Simulation summary

Crystal, Space group, Case, Functional, Remark, Average volume per atom [A^3/atom], measured
Ga2TeSe4, I4/m, -, CAM-B3LYP, -, 28.8, -
MnBiO3, Pm-3m, -, DFT-r2SCAN, -, 11.6, -
BiSbO2Se, Cmmm, -2.25% biaxial strain in the (001) plane, DFT-PBEsol, -, 16.8, -
LiScNbCoCu2Al3, Pm, -, BEEF-vdW, -, 15.4, -
Pb₃SeTe₂, "Immm, orthorhombic", -, DFT-PBEsol, -, 31.7, -
MgCu₂TiTe₄, "I4̄, tetragonal", -, DFT-PBEsol, -, 28.0, -
stannite Cu2HgSnSe4, I-42m, +2% biaxial strain in the (001) plane, AM05, -, 25.3, unstrained Cu2HgSnSe4 (I-42m): volume = 24.25 Å³/atom (diffraction)
MnCoPd₂Ni₈, "P1̄, triclinic", +0.8% biaxial strain in the (001) plane, DFT-PBEsol, -, 11.5, -
Ti₂Ni₃, "Cmcm, orthorhombic", +1% uniaxial strain along [100], MEAM (force field), doubtful: it relaxed to a cell whose proportions differ from the given one's by over 8%, 13.1, -
Ca₃CuN₂O, "P4/mmm, tetragonal", -, HSE12s, -, 14.9, -
hexagonal diamond Si, "P6₃/mmc, hexagonal", -, PET-OMat-S (machine-learned potential), -, 20.4, Si (Fd-3m): volume = 20.02 Å³/atom (diffraction)
Hg₃Zn₃Se₄Te₂, "P3m1, trigonal", -, PET-MAD-S 1.6 (machine-learned potential), -, 27.9, -